DFT results

crystal & space group & system & method & remark & result & experimental value \\
\hline
YSn3 & I4/mmm, No. 139 & - & r2SCAN meta-GGA & - & density 6.936 g/cc; average distance from each atom to its closest neighbor 3.105 Å; lattice constant a 8.524 Å; lattice constant c 11.73 Å; avg. NN distance at the Sn site (5 neighbors) 3.128 Å & - \\
Cd2Be3S3Se2 & Imm2, No. 44 & - & HSE06 hybrid DFT & - & computed bandgap energy 2.78 eV & - \\
Sr5CaO6 & C2/m, No. 12 & -2% (010) biaxial strain & rigid-ion Morse (force field) & - & average volume per atom 16.0 Å³ per atom & - \\
C18H8N4Te2 & C2/m, No. 12 & -1% (001) biaxial strain & HSE06+D3(BJ) & - & average DOS within approximately ±0.4 eV of the Fermi level 0.064 states/eV per atom & - \\
Zn3PbCd6S2Te8 & P1, No. 1 & - & HSE06 hybrid DFT & - & computed lowest direct bandgap 1.596 eV & - \\
In2GaAlAs4 & P3m1, No. 156 & lattice fixed to that of In2GaAlP4 & PET-OMAD-S (machine-learned potential) & - & bulk modulus B0 96 GPa & - \\
Ca8Co & Fm-3m, No. 225 & +1.5% [110] uniaxial strain, lateral dimensions fixed & HSE06 hybrid DFT & doubtful & average DOS within approximately ±0.2 eV of the Fermi level 0.589 states/eV per atom & - \\
Mn5Fe & Cmmm, No. 65 & - & MEAM (force field) & - & lowest Γ-point phonon frequency excluding acoustic modes (imaginary reported as negative) 101.9 1/cm & - \\
Ta4Os2NiPdSn4 & I-4 & +3% biaxial strain in the (001) plane & DFT (PBEsol) & - & computed lowest direct bandgap 0.768 eV & - \\
Nb2Ni & P4/nmm, No. 129 & - & DFT (PBEsol) & - & formation enthalpy -0.11 eV/atom & - \\
SiAs2O7 & P63/m & - & r2SCAN meta-GGA & - & density 3.738 g/cc; average distance from each atom to its closest neighbor 1.691 Å; lattice constant a 4.851 Å; lattice constant c 12.64 Å; avg. NN distance at the As site (4 neighbors) 1.686 Å & - \\
Ir7Al3 & C2/m, No. 12 & -2% (010) biaxial strain & r2SCAN meta-GGA & - & longest Ir bond length in the first coordination shell 3.038 Å; lattice strain Δd/d0 of the (010) planes 1.837 % & - \\
LuGaB2O6 & R-3, No. 148 & +1.5% (0001) biaxial strain & DFT (PBEsol) & - & effective mass of electrons 0.56 m0 & - \\
La5Ag4Al & P4/mmm, No. 123 & - & r2SCAN meta-GGA & - & average DOS within approximately ±0.2 eV of the Fermi level 0.822 states/eV per atom & - \\
SrTlO6Br & P312 & - & HSE06 hybrid DFT & - & bulk modulus B0 87 GPa & - \\
CBrN & I4mm, No. 107 & - & revM06 & - & computed bandgap energy 7.93 eV & - \\
lithium niobate-type ZnGeO3 & - & - & PBEsol+D3 & - & computed bandgap energy 1.62 eV & - \\
Rb2SrCdAs2 & P-4m2, No. 115 & - & HSE06 hybrid DFT & - & computed lowest direct bandgap 1.141 eV & - \\
Hf2NbS5Te & Cm, No. 8 & - & MACE-MPA-0 (machine-learned potential) & doubtful: it includes the strain energy of another functional's geometry & formation enthalpy -1.27 eV/atom & - \\
CsAsO2 & P3121, No. 152 & - & DFT (PBEsol) & - & formation enthalpy -1.46 eV/atom & - \\
V2CTe & P63/mmc, No. 194 & - & PET-MAD-S 1.6 (machine-learned potential) & - & bulk modulus B0 155 GPa & - \\
Ba3BiAs4 & Immm, No. 71 & uniaxial [001] strain of +0.75% & optB88-vdW & - & average volume per atom 35.0 Å³ per atom & - \\
KHF2 & R-3m, No. 166 & - & DFT-LDA & - & bulk modulus B0 34 GPa & KHF2 (I4/mcm): bulk modulus 25.1 GPa (powder) \\
RbVBr6 & F-43m & +3% uniaxial strain along [001] & HSE06 hybrid DFT & - & average volume per atom 37.3 Å³ per atom & - \\
In4PAsSb2 & Aem2, No. 39 & - & PET-OMAD-S (machine-learned potential) & - & polycrystalline P-wave velocity 3.741 km/s; aggregate shear-wave velocity VS 1.980 km/s; ΘD (elastic) 211.1 K & - \\
HfTa3C3Si & R3m, No. 160 & - & DFT (PBEsol) & - & formation enthalpy -0.67 eV/atom & - \\
alpha-PbO & - & sheared by +6.75% between the [100] and [001] axes & HSE06 hybrid DFT & doubtful & hole eff. mass (directional harmonic avg.) 2.295 m0 & - \\
Ti3Ir & Fm-3m, No. 225 & - & r2SCAN+SOC & not the ground state & average DOS within approximately ±0.2 eV of the Fermi level 0.666 states/eV per atom; largest local magnetic moment (spin contribution) 1.363 μ_B; max. abs. orbital moment on a single atom 0.043 μ_B; energy relative to the Pm-3n phase -5.81 meV per atom & - \\
LaHI2 & R3m, No. 160 & - & DFT (PBEsol) & - & hole eff. mass (directional harmonic avg.) 2.716 m0 & - \\
LiAl2IO6 & R3, No. 146 & - & DFT (PBEsol) & - & formation enthalpy -2.03 eV/atom & - \\
Dy3Ag3Si2Ge & P-62m, No. 189 & - & PET-OMat-S (machine-learned potential) & - & lowest Γ-point phonon frequency excluding acoustic modes (imaginary reported as negative) 81.95 1/cm & - \\
UPt4Ag & F-43m & - & HSE06 hybrid DFT & doubtful: it includes the strain energy of another functional's geometry & formation enthalpy -0.57 eV/atom & - \\